Computed values

Q: What does HSE give for Zn3P2S8 in P-4n2?
A: The calculated band gap is 3.5 eV.
Experimentally, it has a band gap of 3.12 eV (optical).

Q: What does HSE give for CuMg4Zn12Be2AlTe20 in I-4?
A: The calculated band gap is 2.3 eV.

Q: What does DD-r²SCANH with spin-orbit coupling give for Hf2Ta2O9 in Ima2?
A: The calculated band gap is 4.6 eV.

Task: estimate the HSE result for SnO in Pca21.
Answer: calculated band gap 2.3 eV
As measured, SnO (P4/nmm) has a band gap of 0.7 eV (indirect, approximate).